## Hf2HgI2Br2 (space group C2/m), on the lattice of Ti2HgI2Br2
DFT (PBEsol) results
remark: without LO-TO splitting
top optical phonon: 201 cm-1

## rhombohedral Bi2Te3, uniaxially strained by +1.5% along [11-20]
r2SCAN+rVV10 results
energy relative to the unstrained cell: 1.204 meV/atom
uniaxial stress, positive in tension: 0.733 GPa

## AlBF4 (space group I-42m, No. 121)
HSE06+BSE results
binding energy of the lowest direct exciton: 1.084 eV
energy of the lowest bright exciton: 3.954 eV
refractive index at 589 nm with excitons: 1.846

## AlKSiO4 (space group I-4, No. 82), (110) in-plane biaxial strain of +2.4%
DFT (PBEsol) results
remark: without LO-TO splitting
top optical phonon: 994 cm-1

## Al2AgLi (space group P4/mmm, No. 123), constrained to the PdAgAl2 lattice
DFT (PBEsol) results
calculated band gap: 0.00 eV

## CsYIn2Br6 (space group R3)
r2SCAN meta-GGA results
hole mass (harmonic mean over directions): 1.014 m_e

## Pb2GeO4 (space group P1, No. 1)
DFT-LDA results
mean electron mass: 0.60 m_e

## infinite-layer CuCaO2, uniaxially strained by +1.5% along [110]
PET-MAD-S 1.6 (machine-learned potential) results
remark: without LO-TO splitting
top optical phonon: 576 cm-1
measured: CuCaO2 (infinite-layer, P4/mmm): highest zone-centre phonon = 573 cm⁻¹ (film, 300 K, infrared reflectivity)

## Na2ZnSnTe4 (space group I-4)
GAM results
hole mass (harmonic mean over directions): 0.415 m_e

## Zn7S4Se3 (space group R3m)
r2SCAN meta-GGA results
remark: without LO-TO splitting
top optical phonon: 335 cm-1

## LiSbTe2 (space group R-3m)
r2SCAN meta-GGA results
hole mass (harmonic mean over directions): 0.515 m_e

## Sn3ZrTeSe7 (space group Pm, No. 6)
r2SCAN+rVV10 results
volume: 27.5 Å³/atom

## Zn3Hg2Se4Te (space group R3m, No. 160), at 4 GPa
HSE06 hybrid DFT results
calculated smallest direct gap: 0.755 eV

## MgGeN2 (space group R3m, No. 160), uniaxially strained by +1% along [0001]
DFT (PBEsol) results
remark: without LO-TO splitting
top optical phonon: 817 cm-1

## Mg4BaGeSi2 (space group P4/mmm, No. 123)
DFT (PBEsol) results
remark: doubtful
phonon-limited resistivity at 300 K: 69.0 μΩ cm

## ordered PtGe0.5Si0.5 (space group Cm, No. 8)
HSE06 hybrid DFT results
remark: doubtful
mean Fermi velocity: 12.27 10⁵ m/s

## InGa6As5Sb2 (space group Imm2)
HSEsol results
volume: 24.6 Å³/atom

## W5Nb3 (space group Im-3m, No. 229), constrained to the V3W5 lattice
HSE06 hybrid DFT results
density of states within about 0.2 eV of the Fermi level: 0.343 states/eV per atom

## Al2Re3Si4 (space group C2, No. 5)
DFT (PBEsol) results
volume: 13.3 Å³/atom

## PtHf2Se3Te3 (space group Cm, No. 8), uniaxially strained by -2% along [010]
r2SCAN+D3(BJ) results
lowest optical phonon at the zone centre (negative if imaginary): 40.19 cm⁻¹

## ZnWNb2 (space group P4/mmm, No. 123)
r2SCAN+SOC results
density of states within about 0.4 eV of the Fermi level: 0.510 states/eV per atom

## Ga3YN4 (space group Pmm2, No. 25), constrained to the InGa3N4 lattice
BEEF-vdW results
lowest optical phonon at the zone centre (negative if imaginary): 104.4 cm⁻¹

## Al2ZrZn3Ir6 (space group Immm, No. 71)
r2SCAN+SOC results
volume: 14.2 Å³/atom

## Cs2N3Br (space group P4/mbm, No. 127)
PET-OMat-S (machine-learned potential) results
volume: 29.1 Å³/atom

## Mg3PtSi3Ge2 (space group P-62m)
PET-OMAD-S (machine-learned potential) results
remark: without LO-TO splitting
top optical phonon: 310 cm-1

## AlIn2PAs2 (space group P3m1, No. 156)
sX-LDA results
calculated smallest direct gap: 0.870 eV

## ordered Ba0.5Sr0.5Te (space group R-3m, No. 166)
HSE06 hybrid DFT results
calculated band gap: 2.37 eV

## AgCuScNaCl6 (space group R3, No. 146)
MACE-MPA-0 (machine-learned potential) results
volume: 24.5 Å³/atom

## V2Ta (space group I4/mmm, No. 139)
DFT-LDA results
volume: 14.2 Å³/atom
measured: V2Ta (Fd-3m): volume = 15.29 Å³/atom (diffraction)

## Al3Cu2ZnZr2Sc (space group Amm2, No. 38)
PET-OMAD-S (machine-learned potential) results
shear modulus (Hill average): 51.02 GPa
Young's modulus (Hill average): 131.7 GPa
Poisson's ratio (Hill average): 0.290
longitudinal speed of sound in a polycrystal: 5.571 km/s
transverse speed of sound in a polycrystal: 3.028 km/s
elastic Debye temperature: 394.2 K

## AlAgBa (space group P4/nmm, No. 129), constrained to the BaAgSn lattice
HSE06 hybrid DFT results
calculated band gap: 0.00 eV

## InAsO4 (space group I41/a, No. 88)
SCAN+rVV10 results
mean electron mass: 0.22 m_e